Computed values

[PBE+rVV10L] Cu3Au-type Pt3Ni, -3.6% biaxial strain in the (110) plane, other dimensions held: computed band gap = 0.00 eV
[HSE06] paraelectric LiNbO3 (space group R-3c): computed smallest direct gap = 3.846 eV; vs lab value: LiNbO3 (R3c): smallest direct gap 4.12 eV (optical absorption)